[LAK] scheelite CaWO4: unit cell dimension a = 5.264 angstrom, cell length c = 11.429 angstrom [observed: a = 5.24, c = 11.35 Å (scheelite, powder, XRD)]
[rev-vdW-DF2] wulfenite (PbMoO4): unit cell dimension a = 5.464 angstrom, cell length c = 12.127 angstrom [observed: a = 5.41, c = 12.08 Å]
[RPBE] LaNi (space group Cmcm, no. 63): unit cell dimension a = 3.907 angstrom, unit cell dimension b = 11.075 angstrom, cell length c = 4.428 angstrom [observed: a = 3.907, b = 10.81, c = 4.396 Å (on the paper's own axes)]
[r²SCANh] Ca10Ge16B6O51 (space group Pba2, no. 32): unit cell dimension a = 15.085 angstrom, unit cell dimension b = 26.324 angstrom, cell length c = 4.709 angstrom
[r²SCANh] hexagonal Na3Sb (space group P6_3/mmc, no. 194): unit cell dimension a = 5.328 angstrom, cell length c = 9.473 angstrom [observed: a = 5.366, c = 9.515 Å (hexagonal)]
[PBE+D3] GdSi (space group Pnma, no. 62): unit cell dimension a = 7.916 angstrom, unit cell dimension b = 3.816 angstrom, cell length c = 5.686 angstrom [observed: a = 7.973, b = 3.858, c = 5.753 Å (diffraction, on the paper's own axes)]
[r²SCAN+rVV10] CsSnI3 (space group Pnma, no. 62) (remark: it relaxed far from the starting structure): unit cell dimension a = 8.816 angstrom, unit cell dimension b = 12.326 angstrom, cell length c = 8.381 angstrom [observed: a = 10.35, b = 4.763, c = 17.684 Å (300 K, diffraction, on the paper's own axes)]
[LAK] HfB2O5 (space group P2_1/c, no. 14): unit cell dimension a = 4.408 angstrom, unit cell dimension b = 6.938 angstrom, cell length c = 9.006 angstrom, unit-cell angle β = 90.72 ° [observed: a = 4.384, b = 6.905, c = 8.973 Å (X-ray diffraction, on the paper's own axes)]
[DFT-PBE] ZrPd (space group Cmcm, no. 63): unit cell dimension a = 3.373 angstrom, unit cell dimension b = 10.419 angstrom, cell length c = 4.384 angstrom
[rVV10] Ir2S3 (space group Pbcn, no. 60): unit cell dimension a = 8.630 angstrom, unit cell dimension b = 6.127 angstrom, cell length c = 6.265 angstrom
[DFT (LDA)] triclinic RuP4: unit cell dimension a = 4.674 angstrom, unit cell dimension b = 7.092 angstrom, cell length c = 7.468 angstrom, α = 111.21 °, unit-cell angle β = 90.35 °, lattice angle γ = 100.43 ° [observed: a = 4.713 Å (diffraction, on the paper's own axes)]
[AM05] stannite Cu2ZnSnSe4: unit cell dimension a = 5.676 angstrom, cell length c = 11.346 angstrom [observed: a = 5.688, c = 11.401 Å (powder XRD)]